Computed values

Crystal; Symmetry; System; Theory; Remark; Result; experiment
monoclinic O8Se3Te; Pm, #6; -; HSE06+D3; doubtful: the cell and its end members may not have kept one structure; energy of mixing from SeO2 and TeO2 in the Pmc21 structure -0.147 meV/atom; -
trigonal MgS5Se3Zn7; P3m1, #156; phosphorus dopant on a sulfur site (site 5 of 5), 1 in 15; r2SCAN; -; "calculated widest gap near the Fermi level 2.027 eV; calculated gap between filled and empty levels 0.000 eV"; -
trigonal B6HfV2; P-31m, #162; gallium dopant on a boron site, 1 in 18; PBEsol; -; density of states within about 0.4 eV of the Fermi level 0.423 states/eV per atom; -
trigonal Al2Ga2LaY; P-3m1, #164; -; PET-MAD-S 1.6 (machine-learned potential); -; volume 22.7 Å³/atom; -
Sr6HfO8; Fm-3m; -; TASK; -; electron effective mass 0.67 m_e; -
orthorhombic indium sulfide; Fddd, #70; -; HSE06; -; volume 23.1 Å³/atom; In2S3 (R-3c): volume = 21.83 Å³/atom (diffraction)
tetragonal Al3MgRu2; P4/mmm, #123; (101) face, 11.7 Å film; LDA; -; density of states within about 0.2 eV of the Fermi level 0.498 states/eV per atom; -
Fe5As; Cmmm; (010) surface, 5.9 Å film; r2SCAN+SOC; -; "density of states within about 0.2 eV of the Fermi level 0.769 states/eV per atom; largest spin moment on one atom 2.915 μB; largest orbital moment on one atom, in size 0.057 μB"; -
AgCu3; P4/mmm; (110) surface, 7.6 Å film; r2SCAN; -; surface energy 1.37 J/m2; -
rhombohedral GaO8Pt3; R-3m, #166; neutral antisite gallium on the platinum sublattice, 24-atom cell, from the pure elements; r2SCAN+D3(BJ); -; formation energy -2.37 eV; -
GaAl3As3Sb; P3m1; (11-20) surface, 6.1 Å film; MACE-MPA-0 (machine-learned potential); -; surface energy 0.49 J/m2; -
hexagonal In2SeTe; P63mc, #186; isolated sheet, 2 layers; LDA; doubtful; ionization potential 5.83 eV; -
orthorhombic CoPdTi2; Cmmm, #65; -; EAM (force field); -; volume 15.4 Å³/atom; -
Zn2SnGeO6; R3; -; HSE06; -; formation energy -1.61 eV/atom; -
tetragonal Mn4Ti5W; P4/mmm, #123; -; PBEsol; -; "elastic constant C33 291.3 GPa; elastic constant C44 44.43 GPa; Poisson's ratio (Hill average) 0.381; longitudinal speed of sound in a polycrystal 5.785 km/s; transverse speed of sound in a polycrystal 2.536 km/s; elastic Debye temperature 360.0 K"; -
monoclinic F6SrTe; C2/m, #12; (100) face, 4.5 Å film; HSE06; -; ionization potential 7.50 eV; -